Simulation summary

Q: What does PBE give for HfSnS4 [I-4] (remark: doubtful: it relaxed to a cell whose proportions differ from the given one's by over 8%)?
A: The effective mass of electrons is 0.63 m_e.

Q: What does PBEsol give for niningerite (MgS) (+3% [001] uniaxial strain, lateral dimensions fixed)?
A: The energy difference ΔE with respect to the unstrained lattice is 6.531 meV per atom and the uniaxial stress (tension positive) is 3.851 GPa.

Task: estimate the PBEsol result for rutile SnO2 [P42/mnm] (4 GPa).
Answer: a 4.733 angstrom, unit-cell edge length c 3.205 angstrom, density ρ 6.970 g/cc, mean nearest-neighbor separation 2.048 angstrom, shortest center-to-vertex distance in the O coordination polyhedron 2.048 angstrom and maximum distance from O to its first-shell neighbors 2.063 angstrom
Measurements on SnO2 (cassiterite, P42/mnm) at ambient pressure find a density of 6.95 g/cm³ (single crystal). Measurements on SnO2 (rutile, P42/mnm) at ambient pressure find a = 4.737, c = 3.186 Å (low temperature).

Task: estimate the PET-OMAD-S (machine-learned potential) result for hexagonal close-packed Mg (2 GPa) (remark: without LO-TO splitting).
Answer: top zone-centre optical mode 274 cm⁻¹
As measured, Mg (hcp, P63/mmc) at ambient pressure has a highest zone-centre phonon of 7.23 THz (290 K, Γ3+ mode, from force-constant fit to measured phonon data).

Task: estimate the PET-OMat-S (machine-learned potential) result for hcp Cd (uniaxial strain ε = -0.8% along [0001]) (remark: doubtful: it relaxed to a cell whose proportions differ from the given one's by over 8%).
Answer: volume per atom 22.6 A^3/atom
When unstrained Cd (P63/mmc) is measured, the volume is 21.59 Å³/atom (diffraction).

Q: What does PET-OMAD-S (machine-learned potential) give for RuIr [P4/mmm] (remark: without LO-TO splitting)?
A: The top zone-centre optical mode is 167 cm⁻¹.

Task: estimate the LDA (VWN) result for 2H-SnS2 [P-3m1] (under biaxial strain of -3% in the (0001) plane).
Answer: calculated bandgap 1.11 eV
In experiments on unstrained SnS2 (2H, P-3m1), the band gap is 2.2 eV (indirect).

Task: estimate the PBEsol result for Co2HfSi2 [I4/mmm].
Answer: volume per atom 13.0 A^3/atom

Q: What does rSCAN give for NaSbTe2 [R-3m] (on the lattice of AgSbTe2)?
A: The calculated lowest direct band-gap energy E_dir is 0.993 eV.
Experimentally, unstrained NaSbTe2 (alloy, Fm-3m) has a band gap of 0.47 eV.

Q: What does PBEsol give for MgAg2In [Fm-3m]?
A: The near-Fermi-level density of states (DOS, window half-width ≈ 0.2 eV) is 0.208 states/eV per atom, the average Fermi velocity is 13.83 10⁵ m/s, the shear modulus (VRH average) is 25.07 GPa, the aggregate Young's modulus Y (VRH) is 68.36 GPa, the C11 is 91.87 GPa and the C12 is 79.36 GPa.

Task: estimate the rev-vdW-DF2 result for L12 ScAl3 [Pm-3m] (remark: doubtful).
Answer: average Fermi velocity 7.613 10⁵ m/s

Task: estimate the GFN1-xTB (tight binding) result for Ti [P6/mmm].
Answer: volume per atom 18.3 A^3/atom
When Ti (P63/mmc) is measured, the volume is 17.64 Å³/atom (diffraction).

Q: What does PBEsol give for LuPd2Sb [Fm-3m]?
A: The density ρ is 11.52 g/cc, the mean nearest-neighbor separation is 2.879 angstrom, the a is 6.648 angstrom and the average Sb-site bond length (8 nearest neighbors) is 2.879 angstrom.
Experiment gives LuPd2Sb (Fm-3m) a = 6.626 Å (polycrystal, powder X-ray diffraction).

Q: What does PBEsol give for Ta3HfC4 [I4/mmm]?
A: The near-Fermi-level density of states (DOS, window half-width ≈ 0.2 eV) is 0.283 states/eV per atom, the shear modulus (VRH average) is 222.8 GPa, the aggregate Young's modulus Y (VRH) is 543.1 GPa, the C11 is 712.4 GPa, the C12 is 129.3 GPa and the C13 is 124.2 GPa.

Task: estimate the PET-OMat-S (machine-learned potential) result for YAlGe [I41md].
Answer: volume per atom 21.1 A^3/atom
As measured, YAlGe (Cmcm) has a volume of 20.31 Å³/atom (diffraction).

Task: estimate the PBEsol result for LuNi2Ge2 [I4/mmm].
Answer: C33 211.1 GPa, C44 52.76 GPa, Voigt-Reuss-Hill Poisson ratio ν_VRH 0.344, isotropic aggregate V_P 4.556 km s⁻¹, aggregate shear-wave velocity V_S 2.224 km s⁻¹ and Debye characteristic temperature from elastic data 300.2 K

Q: What does LDA give for K4ZnAs2 [R-3m]?
A: The calculated bandgap is 0.77 eV.

Q: What does PBEsol give for TiTaRu2 [P-6m2] (remark: without LO-TO splitting)?
A: The top zone-centre optical mode is 254 cm⁻¹.

Q: What does PBEsol give for A15 Nb3Os [Pm-3n]?
A: The formation enthalpy is -0.26 eV/atom.

Q: What does PBEsol give for ScInAlN3 [P3m1] (remark: without LO-TO splitting)?
A: The top zone-centre optical mode is 662 cm⁻¹.

Q: What does MEAM (force field) give for wurtzite AlN [P63mc] (under biaxial strain of +1% in the (10-10) plane, other dimensions fixed)?
A: The energy difference ΔE with respect to the unstrained lattice is 3.312 meV per atom and the average in-plane normal stress (+ tensile, − compressive) is 4.956 GPa.

Q: What does PBE give for AlB2-type ScB2 [P6/mmm]?
A: The volume per atom is 10.0 A^3/atom.
Experiment gives it a volume of 10.08 Å³/atom (diffraction).

Q: What does GW (G0W0@PBE) give for KAsF6 [R-3m]?
A: The calculated bandgap is 9.93 eV.

Q: What does PBEsol give for wurtzite InN [P63mc]?
A: The volume per atom is 15.5 A^3/atom.
When it is measured, the volume is 15.39 Å³/atom (diffraction).

Q: What does PBEsol give for CdHgTe2 [P3m1]?
A: The C44 is 11.08 GPa, the Voigt-Reuss-Hill Poisson ratio ν_VRH is 0.356, the isotropic aggregate V_P is 2.951 km s⁻¹, the aggregate shear-wave velocity V_S is 1.396 km s⁻¹ and the Debye characteristic temperature from elastic data is 143.5 K.

Q: What does LDA give for ZrTi2C3 [I4/mmm]?
A: The near-Fermi-level density of states (DOS, window half-width ≈ 0.2 eV) is 0.140 states/eV per atom.

Task: estimate the LDA result for RuNiAl2 [Fm-3m].
Answer: formation enthalpy -0.68 eV/atom

Task: estimate the PET-OMat-S (machine-learned potential) result for LiNi2Si [Fm-3m].
Answer: shear modulus (VRH average) 58.43 GPa, aggregate Young's modulus Y (VRH) 155.6 GPa, C11 182.2 GPa, C12 140.0 GPa, C44 112.1 GPa and Voigt-Reuss-Hill Poisson ratio ν_VRH 0.332

Q: What does PBE+rVV10L give for hcp Ag (4.5 GPa)?
A: The resistivity–mean free path product in the basal plane is 7.992 10⁻¹⁶ Ω m² and the (ρλ)_c is 8.751 10⁻¹⁶ Ω m².

Q: What does LDA give for Al2AsP [R-3m]?
A: The near-Fermi-level density of states (DOS, window half-width ≈ 0.2 eV) is 0.320 states/eV per atom, the average Fermi velocity is 7.207 10⁵ m/s, the shear modulus (VRH average) is 49.63 GPa, the aggregate Young's modulus Y (VRH) is 128.0 GPa, the C11 is 164.7 GPa and the C12 is 64.55 GPa.

Q: What does r2SCAN give for W3Ag [Cmmm]?
A: The formation enthalpy is 0.36 eV/atom.

Q: What does HSE06 give for CuAu-ordered GaAlAs2 [P-4m2] (-1.2% biaxial strain in the (110) plane)?
A: The calculated bandgap is 1.83 eV.